Simulation summary

Calculations on Ge2 O5 Sc2 (space group P-3m1) with DFT-LDA yield an atomic volume of 12 Å^3/atom.
Calculations on As2 La1 (space group Cmce) with DFT (PBEsol) yield an atomic volume of 24 Å^3/atom. Experiment gives As2 La1 (Cc) a volume of 24.90 Å³/atom (295 K, diffraction).
With PBE+D3(BJ), we obtain for Pt1 Se4 Sn1 (space group P-3m1) an atomic volume of 23 Å^3/atom.
With DFT (PBE), we obtain for Co5 Ge2 Pb2 Pd3 (space group Pmm2) (P = 4.5 GPa) an atomic volume of 14 Å^3/atom.